Simulation summary

Task: estimate the PBEsol result for In3GaAl3Sb7 (R3m).
Answer: bulk modulus B 48 GPa

Q: What does PBEsol give for SrAgZnGa2 (I-4m2)?
A: The bulk modulus B is 62 GPa.

Q: What does HISS+SOC give for AuCu$_2$VSe$_4$ (P-42m, #111)?
A: The bulk modulus B is 33 GPa.

Task: estimate the LDA result for CsHgInCl$_6$ (P312, #149).
Answer: bulk modulus B 20 GPa

Q: What does PET-OMat-S+D3(BJ) (machine-learned potential) give for ordered Cd$_{0.125}$Hg$_{0.375}$Zn$_{0.5}$S (P3m1, #156)?
A: The bulk modulus B is 64 GPa.

Task: estimate the PET-MAD-S 1.6+D3(BJ) (machine-learned potential) result for Cs$_2$PtF$_4$Cl$_2$ (I4/mmm, #139).
Answer: bulk modulus B 19 GPa

Task: estimate the PBEsol result for Hf3TiN (Pm-3m).
Answer: bulk modulus B 161 GPa

Q: What does PBEsol give for AuCl (aurous chloride) (I4$_1$/amd, #141)?
A: The bulk modulus B is 18 GPa.

Task: estimate the PBEsol result for ordered Hg$_{0.75}$Zn$_{0.25}$Te (Pm, #6).
Answer: bulk modulus B 43 GPa

Task: estimate the PBEsol result for TiW$_2$Ir (P4$_2$/mmc, #131).
Answer: bulk modulus B 289 GPa

Q: What does GFN1-xTB (tight binding) give for GaAl3AsP2Sb (Cm)?
A: The bulk modulus B is 68 GPa.

Q: What does PBEsol give for Ga$_2$B$_2$N$_2$SbAs (Cm, #8)?
A: The bulk modulus B is 125 GPa.

Q: What does PBEsol give for RuWO$_4$ (I4$_1$md, #109)?
A: The bulk modulus B is 272 GPa.

Q: What does PBEsol give for LaRh$_2$Cu$_4$ (I4/mmm, #139)?
A: The bulk modulus B is 153 GPa.

Task: estimate the HSE06 result for La$_2$AgSi (Pmmm, #47).
Answer: bulk modulus B 56 GPa

Task: estimate the PBEsol result for Cu3Au-type Pd$_3$Sn.
Answer: bulk modulus B 179 GPa

Task: estimate the PBEsol result for BaLaIr (P3m1, #156).
Answer: bulk modulus B 22 GPa

Q: What does SevenNet-l3i5 (machine-learned potential) give for PdCu$_2$Al$_3$ (P4/mmm, #123)?
A: The bulk modulus B is 122 GPa.

Q: What does HSE06 give for BeHgGe2P4 (I-4)?
A: The bulk modulus B is 85 GPa.

Q: What does HISS give for Sc2ZrGaC (P4/mmm)?
A: The bulk modulus B is 127 GPa.

Q: What does rVV10 give for InSe$_3$ (P1, #1)?
A: The bulk modulus B is 22 GPa.

Q: What does PBEsol give for Pb$_2$BO$_3$Br (P321, #150)?
A: The bulk modulus B is 33 GPa.

Q: What does PET-MAD-S 1.6 (machine-learned potential) give for ordered Cd$_{0.2}$Zn$_{0.8}$Se$_{0.6}$Te$_{0.4}$ (R3m, #160)?
A: The bulk modulus B is 51 GPa.

Q: What does PET-OMAD-S (machine-learned potential) give for perovskite potassium zinc trifluoride (Pm-3m, #221)?
A: The bulk modulus B is 77 GPa.
In experiments on it, the bulk modulus is 77.6 GPa (from measured elastic constants).